Simulation summary

| Crystal | Symmetry | observed | Functional | Remark | Heat of formation [eV per atom] |
|---|---|---|---|---|---|
| CaCuSe2 | P4/mmm, no. 123 | - | GGA-PBEsol | - | -0.89 |
| CsCl-type RhIn | Pm-3m, no. 221 | - | GGA-PBEsol | - | -0.43 |
| LuPO3 | R-3c | - | GGA-PBEsol | - | -2.11 |
| TiSi2 | I4/mcm | TiSi2 (Fddd): formation enthalpy = -170.9 kJ/mol, or -0.5904 eV/atom (powder, high-temperature calorimetry) | r²SCAN | doubtful: it includes the strain energy of another functional's geometry | 0.06 |
| TaWMoC2 | R3m, no. 160 | - | r²SCAN | - | -0.16 |
| SiTi3N2 | Amm2, no. 38 | - | PET-OMat-S (machine-learned potential) | - | -1.05 |
| LiI | Pm-3m | LiI (NaCl type, Fm-3m): formation enthalpy = -64.6 kcal/mol (298 K) | GGA-PBEsol | - | -1.12 |
| ZrTi2N3 | I4/mmm, no. 139 | - | r²SCAN | - | -1.89 |